1. Si DB with three O nearest neighbours near the interface of SiO<sub>2</sub>/4H-SiC, polar faces, 4.6 Å into the amorphous SiO2 from interface 1, the Si face, (0001), of 4H-SiC against SiO2, total charge 0, reaction: Si-Cl + H2O → Si-OH + HCl: r²SCAN+rVV10 (remark: one path at one site in one model; an end point may not be fully relaxed; not checked against measurements) reactant-state energy measured from the neutral passivated site and a gas-phase H<sub>2</sub>O molecule at infinite separation -0.46 eV
2. the aqueous equilibrium [Co(OH)2(H2O)4] ⇌ [Co(OH)3(H2O)2]⁻ + H2O + H⁺: ωB97M-V/SMD//B3LYP-D4 with 12 explicit outer waters (remark: this method missed its lab check; the method's mean absolute error on like measurements is 1.6 log units) −log K<sub>a</sub> at 25 °C 11.8, standard molar Gibbs energy of reaction at 25 °C 67.2 kJ mol⁻¹
3. otherwise H-terminated Si(001)-2×1, band of the scissor of SiH2 bonded to Cl and Si (one mode per cell) at the reacting site after the step SiH2Cl2(g) → SiH2Cl* + Cl* (at the two atoms of one dimer (bare Si and bare Si)), 2.4 nm² cell: rev-vdW-DF2 (remark: the product may have lower forms) harmonic vibrational frequency 895 cm⁻¹
4. Ni5 on θ-TaN(0001) terminated by a full NH layer in place of the next N, lowest form found, unreacted with the surface: RPBE (remark: the same calculation in r2SCAN+rVV10 missed its lab check; a much lower form may have been missed; rests on an intact structure that is metastable against reacting with the surface; an idealized termination) energy gain per atom on clustering of isolated adatoms (positive if clustering is favourable) 0.50 eV, detachment energy of one atom to an isolated adatom 0.51 eV, energy per metal atom referenced to the bulk phase of the metal 1.91 eV, binding energy per atom relative to free atoms (positive = bound) 2.23 eV, fragmentation energy into adsorbed clusters of 3 and 2 atoms 1.33 eV
5. (001)-oriented tetragonal SrTiO<sub>3</sub> with a clean TiO<sub>2</sub>-terminated surface, etch step *Ti + *OH + HCl(g) → *Ti-Cl + H2O(g) (HCl turning OH into H2O, with its Cl going to Ti; once the site has reacted with 1 HCl), 1.21 nm² cell: ωB97M-V//r²SCAN+rVV10 (remark: not checked against measurements; a barrierless path may exist; the barrier may be largely the molecule's release from another site) energy barrier from the adsorbed state 0.38 eV, E<sub>TS</sub> relative to the separated reactants -0.40 eV, activation energy of the reverse reaction, measured from the adsorbed products 0.56 eV
6. CH<sub>3</sub>NH<sub>2</sub> bound to the (001) face of β-Mo<sub>2</sub>N terminated by both molybdenum and nitrogen: rev-vdW-DF2 ΔZPE_ads 0.09 eV, Bader charge on the adsorbate (net) 0.05 e, adsorbate-induced work function change, one adsorbate per 1.08 nm² -0.70 eV, highest unscaled harmonic adsorbate frequency ω<sub>max</sub> 3382 cm⁻¹
7. an isolated pair of neutral O and Ar atoms, lowest electronic state found, relative to the separate atoms: scalar-relativistic r²SCAN (remark: not checked against measurements) energy relative to the separated atoms at R = 0.35 Å 957.6 eV, energy relative to the separated atoms at R = 0.4 Å 693.5 eV, energy relative to the separated atoms at R = 0.45 Å 520.6 eV, energy relative to the separated atoms at R = 0.5 Å 400.2 eV, energy relative to the separated atoms at R = 0.6 Å 234.3 eV, energy relative to the separated atoms at R = 0.7 Å 131.8 eV
8. Ti(NH<sub>2</sub>)Br<sub>3</sub>(a) → Ti(NH<sub>2</sub>)Br<sub>2</sub>(a) + Br(a) on TiN(100)-N/Ti: rev-vdW-DF2 (remark: this method puts whole depositions too far uphill) ΔE of reaction with adsorbates at infinite separation 0.88 eV
9. W on Te's site in free-standing monolayer 2H-WTe2: r²SCAN+rVV10 + SOC (remark: such values missed their lab check) (1+/0) level relative to the valence band maximum 0.08 eV, (1+/0) level's depth below the conduction band minimum 0.77 eV, (+1/0) charge transition level relative to the vacuum level -4.51 eV, (0/1-) level relative to the valence band maximum 0.58 eV, (0/1-) level's depth below the conduction band minimum 0.27 eV, (0/-1) charge transition level relative to the vacuum level -4.01 eV
10. a-SiO<sub>2</sub> (4.1 OH/nm²), band of the bend of OH bonded to Si (mixed with the Si-O stretch of OH bonded to Si; umbrella of SiH3 bonded to O; the 2nd highest in wavenumber of 3 such; one mode per cell) at the reacting site after the step O-H* + SiH3(NiPr2) → O-SiH3* + HNiPr2, 1.5 nm² cell: r²SCAN+rVV10 (remark: such values missed their lab check in r2SCAN+rVV10; one small patch, and a learned potential made the glass; the product may have lower forms) harmonic vibrational frequency 993 cm⁻¹
11. outward diffusion of C at the Si-terminated CoSi2(111) surface, 2.0 C atoms/nm², from its most stable site 2.58 to 5.16 Å deep to that up to 2.58 Å deep: rev-vdW-DF2 + harmonic transition-state theory (remark: not checked against measurements; the thin clean slab is slightly more stable with its upper planes slid; a whole plane shifted sideways, so it may depend on the slab's size; metastable, as a structure with a displaced host atom lies lower; the saddle leads to a state with a displaced host atom) log₁₀(k/s⁻¹) at 200 °C 5.9, log₁₀(k/s⁻¹) at 300 °C 7.2, log₁₀(k/s⁻¹) at 400 °C 8.1
12. dissociative electron ionisation of an isolated RuI<sub>2</sub> molecule into RuI⁺, atomic iodine and 2 outgoing electrons: ωB97M-V//ωB97X-D3(BJ) (remark: not checked against measurements; includes a large, rough spin-orbit shift) minimum energy thermochemically required for the reaction at 0 K 10.45 eV
13. dissociation of adsorbed MoOBr<sub>3</sub> into adsorbed MoBr<sub>3</sub> and O on O-precovered Mo(110) (8.0 O atoms per nm²), 1.12 nm² cell: r²SCAN+rVV10//rev-vdW-DF2 (remark: the same calculation in rev-vdW-DF2 missed its lab check on clean surfaces' barriers; the layer rearranges into a higher form than its reference, and a lower one may exist; the barrier may be far too high, as the top wasn't joined to the reactant; no saddle, as the path falls straight to the products) proposed-path barrier height above the adsorbed initial state 0.54 eV
14. fluorinated bixbyite In2O3(111), with 10.1 F per nm², band of the In-F stretch of F bonded to In (one mode per cell), 1.8 nm² cell: PBEsol (remark: such values missed their lab check in r2SCAN+rVV10; one of several forms of this termination; noisy force constants) harmonic vibrational frequency 553 cm⁻¹
15. splitting of the IrI adsorbate into iridium and iodine adatoms on the silicon-terminated (011) face of IrSi (unit-cell edges b < a < c): optB88-vdW//rev-vdW-DF2 (remark: the same calculation in rev-vdW-DF2 missed its lab check; the top lies below the separated reactants or products) intrinsic activation energy of the surface step, from the adsorbed reactant 0.50 eV
16. amorphous InGaZnO<sub>4</sub> cooled from the melt at 3 K/ps, O atom (bonded to 1 In, 1 Ga and 1 Zn; 3.00 Å from the defect) at an O vacancy holding one H (charge -1; as H on metal; the missing O was bonded to 2 Ga and 2 Zn; nearest metals Zn at 1.3 Å, Zn at 1.6 Å, Ga at 2.3 Å, In at 2.8 Å and Ga at 3.2 Å): r²SCAN (remark: such values missed their lab check; a learned potential made the glass; it may ionize in a larger cell; metals trap two of the electrons, and in HSE06 such forms are almost never as stable as charge +1) nuclear quadrupole coupling constant C_Q of ¹⁷O 5.30 MHz, asymmetry parameter η of the electric field gradient tensor 0.69
17. the transition state of the gas-phase ligand exchange WF6 + AlI3 → WF5I + AlFI2, singlet path: ωB97X-V distance between the Al and F atoms of the bond being made 1.68 Å, Mayer bond index for the forming Al-F bond 0.94
18. amorphous indium gallium zinc oxide with an atomic ratio of In:Ga:Zn = 1:2:1, Zn atom (neighbours O at 1.98, 1.99, 2.00, 2.23 and 2.34 Å; nearest metal Zn at 2.94 Å; 4.29 Å from the defect) at interstitial H (charge 0; as H on metal; nearest metals Zn at 1.7 Å, Ga at 2.3 Å, Ga at 2.6 Å, Ga at 2.9 Å and Ga at 3.0 Å): HSE06 on r²SCAN geometries (remark: a learned potential made the glass; this form is never the stable one in HSE06) s-orbital spin population in the atom's PAW sphere 0.002 electrons, p-projected spin density integrated over the atomic PAW sphere 0.002 electrons, atomic d spin population ρ<sub>d</sub> within the PAW radius 0.002 electrons
19. a 4-atom Al cluster on monolayer 1T-PtSe2, unreacted with the surface: PBEsol (remark: the same calculation in r2SCAN+rVV10 missed its lab check; rests on an intact structure that is metastable against reacting with the surface; the flat form isn't level) energy of the heaped or upright form less the flat-lying form 0.02 eV
20. sixfold-coordinated site on the α-AlF<sub>3</sub> (01-12) surface, ligand transfer F* + AlCl(CH3)2 → CH3* + AlFCl(CH3), which hands CH3 to a top Al atom (originally bonded to 6 F), 1.92 nm² cell: r²SCAN+rVV10 (remark: this method missed its lab check on barriers; a higher saddle may lie on the way; a lower path may exist; the barrier may be largely the molecule's release from another site; the saddle may be that of another motion) energy barrier from the adsorbed state 1.45 eV, E<sub>TS</sub> relative to the separated reactants -0.78 eV, activation energy of the reverse reaction, measured from the adsorbed products 1.95 eV, overall barrier including desorption (largest rise from any state to a later one) 2.88 eV
21. WF6 adsorbed on amorphous HfO2 with 6.7 F per nm², coverage 0.84 per nm², intact: RPBE-D3//r²SCAN+rVV10 (remark: not checked against measurements; one small patch, and a learned potential made the glass; the surface is metastable, as it has a lower form; a bond of the surface opens) adsorbate binding energy E<sub>b</sub> (more negative = stronger binding) -0.38 eV
22. monoclinic ZrO2 (P21/c), La on Zr's site: HSE06 (remark: less sure for a partly filled d or f shell; the host's gap may be too narrow; not checked against measurements) (1+/1-) level relative to the valence band maximum 0.96 eV, (1+/1-) level's depth below the conduction band minimum 4.30 eV
23. gas-phase reaction AlCl2(NEt2) → AlCl2 + NEt2: ωB97M(2)//PBE0-D3(BJ) (remark: not checked against measurements) bond dissociation enthalpy at 298 K 389.8 kJ mol⁻¹
24. gaseous SnMe(NMe2)3⁺, doublet, cation of: tris(dimethylamido)(methyl)tin: ωB97X-D3(BJ) minimum Hirshfeld-partitioned net spin population of an N(CH₃)₂ ligand 0.00, max Hirshfeld ρ<sub>spin</sub> (one NMe2 ligand) 0.95
25. CO<sub>2</sub> on O-precovered Ru(0001) (quarter monolayer, hcp hollows, 2×2 periodicity), coverage 0.99 per nm², intact: rev-vdW-DF2 (remark: not checked against measurements) adsorbate binding energy E<sub>b</sub> (more negative = stronger binding) -0.31 eV
26. CN adsorbed on Al/Rh-terminated RhAl(110), 1.01 nm² cell: RPBE//rev-vdW-DF2 (remark: not checked against measurements; at best metastable in rev-vdW-DF2; lies above a mixture of thinner and denser layers in rev-vdW-DF2; may be far too high, as forms that rebuild the surface were set aside) average formation energy ΔE<sub>form</sub> per adsorbed species at 12.9 adsorbates/nm², with gaseous CH<sub>4</sub>, NH<sub>3</sub> and H<sub>2</sub> as references 4.08 eV
27. clean (111) facet of Cu, tetraisopropoxohafnium adsorbed on a full inhibitor layer of butanethiol (bound by BuSH → C4H9S* + ½ H2; 6.1 per nm²), less one molecule per cell,, 1.48 nm² cell: transition-state theory on optB88-vdW//r²SCAN+rVV10 (remark: not checked against measurements; with estimated vibrations) activation energy of non-dissociative desorption at 250 °C (Arrhenius) 1.14 eV, decadic logarithm of the molecular desorption rate constant in s⁻¹ at 150 °C 6.2, decadic logarithm of the molecular desorption rate constant in s⁻¹ at 250 °C 8.9, decadic logarithm of the molecular desorption rate constant in s⁻¹ at 350 °C 10.6
28. B2 ScZn: PBEsol lattice parameter along the a axis 3.301 Å [observed: a = 3.35 Å (diffraction)]
29. 3C-SiC (F-43m), interstitial Fe: r²SCAN with HSE06 band edges + a polaron self-interaction correction (remark: a lower state may be missing; a charge may not be stable) ZPL energy for hole capture by the +1 charge state 1.41 eV, relaxation energy for hole capture in charge state +1 0.26 eV, mean phonon energy ħω for hole capture at q = +1 92 meV, lower limit of the Huang-Rhys parameter for hole capture at q = +1 2.8, classical NMP hole-capture barrier (initial charge state +1) 1.27 eV, luminescence band width at room temperature for capture of a hole by the defect with charge +1 0.38 eV
30. V_O near the Si<sub>4</sub>O<sub>5</sub>N<sub>2</sub>/Si(001) interface, 4.8 Å into the amorphous Si4O5N2 from interface 2, at a site bonded to 2 Si, Fermi level at the VBM of Si, against O2 molecules: HSE06 (remark: one site in one model; probably a metastable form; not checked against measurements) defect formation energy in charge state +1 7.16 eV
31. clean (110) facet of W, reaction [C2H3O2]* + Hf(OtBu)4 → OtBu* + [C2H3O2]Hf(OtBu)3* (Hf(OtBu)4 = tetrakis(tert-butoxo)hafnium) at a full inhibitor layer of acetic acid (bound by AcOH → C2H3O2* + ½ H2; 7.4 per nm²), less one molecule per cell,, 1.48 nm² cell, gas at 10 Pa: transition-state theory on rev-vdW-DF2//r²SCAN+rVV10 (remark: not checked against measurements; from a constrained structure, not a true saddle; with estimated vibrations) log10[k(250 °C)/s⁻¹] for the adsorbed precursor state reacting -55.1
32. amorphous indium gallium zinc oxide with an atomic ratio of In:Ga:Zn = 2:1:2, O atom (bonded to 3 In and 1 Zn; 3.34 Å from the defect) at interstitial H (charge -1; as a hydroxyl; nearest metals Zn at 2.4 Å, Zn at 2.4 Å, Zn at 2.6 Å, In at 2.9 Å and In at 3.0 Å): LAK on r²SCAN geometries (remark: such values missed their lab check; a learned potential made the glass; it may ionize in a larger cell; metals trap two of the electrons, and in HSE06 such forms are almost never as stable as charge +1; includes a lasting rearrangement of the glass) nuclear quadrupole coupling constant C_Q of ¹⁷O -2.00 MHz